formula; space group; case; observed; functional; calculated E_gap [eV]
alpha-WLa2O6; -; biaxial ε∥ = -1.5%, (001) plane; -; HISS; 5.1
Al2B5N4P3; R3m; -; -; r2SCAN+rVV10; 0.0
Sn2PbCa3O9; #164; -; -; HSE06; 2.2
TlAl7Ir2Ba2; #10; -; -; r2SCAN+D3(BJ); 0.0
PdPt7; #225; at p = 6 GPa; -; PBEsol+DMFT; 0.0
Sn2Gd2O7; #12; -; Sn2Gd2O7 (Fd-3m): band gap 4.9 eV (experimental value quoted from Pei et al.); PBEsol; 2.3
AuRh7; #225; -; -; HSE12s; 0.0
La2Mn2O5; Pbam; -; -; vdW-DF2; 0.0